r2SCAN+rVV10 predicts that 2H-MoSe2 [P63/mmc] (remark: without LO-TO splitting) has a maximum zone-center phonon frequency (no LO-TO splitting) of 355 cm⁻¹. In the lab, MoSe2 (2H, P63/mmc) shows a highest zone-centre phonon of 353 cm⁻¹ (few layers, film, 2 layers, 300 K, confocal Raman).
r²SCAN gives NaCu3Te2 [R-3m, rhombohedral] a calculated density of 6.29 g/cm3, an energy above the convex hull of competing phases of 59 meV atom⁻¹ and a cohesive energy (E_coh) of 3.17 eV per atom.